First-principles data

Fe2CrSi in Fm-3m, #225 by PBE -> largest atomic magnetic moment 1.73 μ_B, magnetization 0.00 T, absolute value of the spin polarization at E_F 0.0 %, energetic preference for ferromagnetism over the lowest-lying alternative ordering -24 meV per magnetic atom; vs observed: saturation moment per atom = 0.525 μB (polycrystal, 5 K, SQUID magnetometry)
InGaO3 in R3m, #160, temperature: 300, carriers: electrons, doping: 19 by AMSET in r²SCAN -> μ_n at 300 K from AMSET 351 cm2/V·s, AMSET thermopower at n = 10¹⁹ cm⁻³ and T = 300 K -106 uV/K, AMSET-calculated power factor (PF) at 300 K, maximised over electron concentration 3.7 μW/(cm K²); vs observed: InGaO3 (amorphous): electron mobility = 1 cm²/(V s) (film, 1e+18 carriers per cm³, 298 K, Hall mobility, approximate, 50% Ga cation content)